DFT results

ordered Cd₀.₅Zn₀.₅Se in P3m1, #156; DFT-PBEsol; shear modulus (Hill average): 19.66 GPa; Young's modulus (Hill average): 52.85 GPa; elastic constant C11: 80.92 GPa; elastic constant C12: 44.14 GPa; elastic constant C13: 38.65 GPa
PbSrPt2O6 in P-6m2; MACE-MPA-0 (machine-learned potential); volume: 14.8 Å³ per atom
GeSSe in P3m1; r²SCAN+rVV10; elastic constant C33: 32.65 GPa; elastic constant C44: 9.58 GPa; Poisson's ratio (Hill average): 0.246
9R elemental lithium, under uniaxial strain of +2% in the [0001] direction, other dimensions fixed; DFT-PBEsol; calculated band gap: 0.00 eV [measured: unstrained Li (R-3m): band gap = 0 eV (a metal, no gap)]
RbLuAsI in R3m, #160; SCAN; volume: 33.7 Å³ per atom
InGaPAs in R3m; SevenNet-0 (machine-learned potential); volume: 25.1 Å³ per atom
Rb2CsScF6 in I4/m, +2.4% biaxial strain in the (110) plane, other dimensions held; DFT (LDA); energy relative to the unstrained cell: 7.555 meV/atom; mean in-plane stress, positive in tension: 2.510 GPa
ordered Cd₀.₇₅Zn₀.₂₅Se in Cm, #8; PW91; mean electron effective mass: 0.06 electron masses